Calculated properties

rutile VO2(100) surface [P42/mnm], d_slab = 11.3 Å by r2SCAN+rVV10 => electron work function 5.98 eV; vs expt.: VO2 (P21/c): work function = 4.81 eV
phase V Na2SO4 by PBE0@PBE => calculated band gap Eg 7.58 eV
lautite (CuAsS), (100)-oriented surface, d_slab = 5.6 Å by r2SCAN+SOC (remark: doubtful: it includes the strain energy of another functional's geometry) => surface energy 0.46 J/m²
MgGeN2 [P3m1], (11-20) surface, 6.5 Å film by HSE06 hybrid DFT => calculated band gap Eg 2.20 eV; vs expt.: MgGeN2 (Pna21): band gap = 4.28 eV (film, optical transmittance)
ReAg2Cl6 [R-3] by DFT-LDA => net spin moment 0.00 μ_B/atom
HfPtSi2 [Pmn21] by PET-OMAD-S (machine-learned potential) => cell volume per atom 15.2 Å^3/atom
TiGe2, (010)-oriented film, thickness ≈ 11 Å, Al substituted for the outermost Ge by DFT (PBEsol) => electron work function 4.47 eV
rock-salt RbH, neutral V_{Rb}, 32-atom host supercell by DFT-LDA (remark: doubtful: the moment doesn't fit the electron count, so bands are partly filled on this k-mesh) => M_tot per cell 0.657 μB, largest local magnetic moment (spin contribution) 0.047 μB
bcc W, neutral V_{W}, 32-atom host supercell by DFT (PBE) => density of electronic states g(E) within roughly 0.4 eV on either side of the Fermi level 0.465 states/eV per atom
wurtzite AlP(10-10) surface, d_slab = 10.0 Å by PET-OMAD-S (machine-learned potential) => surface energy 0.89 J/m²
FeCo2, (0001)-oriented film, slab thickness ca. 12 Å, Miller indices {111} in the underlying cubic lattice, Pd substitution at the outermost Co positions by DFT (PBE) (remark: doubtful) => density of electronic states g(E) within roughly 0.2 eV on either side of the Fermi level 0.843 states/eV per atom, spin polarization near EF -56.20 %
ordered Sn0.4Ge0.6Se0.2Te0.8 [Cm] by DFT (PBEsol) => shortest interatomic distance 2.570 angstrom
TiSiC2 [P3m1], Ta_{Ti} (site 1 of 3), substitution level 1/9 by DFT (PBEsol) => M_tot per cell 1 μB, largest local magnetic moment (spin contribution) 0.114 μB
GaAl2Sb3 [P3m1], (11-20) surface, 8.8 Å film by PBE0@PBE => calculated minimum direct band gap 2.347 eV
WSeTe, neutral V_{Se} in a sheet, 36-atom host supercell by DFT (PBEsol) => vertical distance between the top and bottom atoms 3.705 angstrom, average nearest-neighbor outward relaxation at the defect site -0.073 angstrom, maximum displacement of a host atom from its unrelaxed position 0.184 angstrom
In2AlP2As [P3m1], (11-20) surface, 6.2 Å film by PET-OMAD-S (machine-learned potential) => surface energy 0.70 J/m²
NaCrSe2 [R-3m] by PBEsol0 => calculated band gap Eg 2.00 eV
ordered PbZr0.5Ti0.5O3 [P4mm], F_{O} (next to 1 Zr), substitution level 1/24 by DFT (PBEsol) (remark: doubtful: it includes the strain energy of another functional's geometry) => energy of substitution -0.43 eV
β-Si3N4 [P63/m], Sb substituting for Si, 1 in 12 by DFT (PBE) (remark: doubtful) => energy of substitution 6.81 eV
ordered Hf0.5Ti0.5N [P4/mmm], neutral V_{Hf}, 32-atom host supercell by r2SCAN meta-GGA => density of electronic states g(E) within roughly 0.4 eV on either side of the Fermi level 0.368 states/eV per atom
Pt2ZnAg [P4/mmm], neutral Zn_{Pt}, 32-atom simulation cell, with respect to the elemental phases by DFT-LDA (remark: doubtful: it includes the strain energy of another functional's geometry) => E_form -0.52 eV
TaSSe [P63mc], free-standing 2D crystal, 4-layer slab by vdW-DF-C09 (remark: doubtful) => electron work function 5.74 eV
MnP-type PtGe by DFT (PBE) => density of electronic states g(E) within roughly 0.4 eV on either side of the Fermi level 0.291 states/eV per atom
zinc-blende AlAs [F-43m] by DFT (PBE) => cell volume per atom 23.5 Å^3/atom; vs expt.: volume = 22.67 Å³/atom (diffraction)
BaCaW2O8 [I-4] by DFT (PBEsol) (remark: doubtful) => hole eff. mass (directional harmonic avg.) 2.374 m_e
TiSn2S6 [P-3m1] by r2SCAN+D3(BJ) => lattice parameter along the a axis 3.584 angstrom, c lattice constant 17.60 angstrom
Ta2O5(110) surface [Cmmm], d_slab = 11.1 Å by DFT (PBE) => surface energy 0.58 J/m²
Ti2CN [R-3m], (11-20) surface, 7.6 Å film by vdW-DF => calculated band gap Eg 0.00 eV
Mo3S4SeTe [Cm] by PBE+D3(BJ) => cell volume per atom 18.9 Å^3/atom
ZrSiC2 [P63mc] by MACE-MPA-0 (machine-learned potential) => arithmetic mean of the Voigt and Reuss shear moduli 34.40 GPa, isotropic Young's modulus in the Voigt–Reuss–Hill (VRH) scheme 95.71 GPa, C11 202.7 GPa, C12 119.8 GPa, C13 113.5 GPa, C33 221.2 GPa
ZrSn2Se6 [C2/m], free-standing 2D crystal, 1-layer slab by rev-vdW-DF2 => conduction band minimum below the vacuum level 5.81 eV
V2CO(11-20) surface [R-3m], d_slab = 4.4 Å by DFT (PBE) => density of electronic states g(E) within roughly 0.2 eV on either side of the Fermi level 0.846 states/eV per atom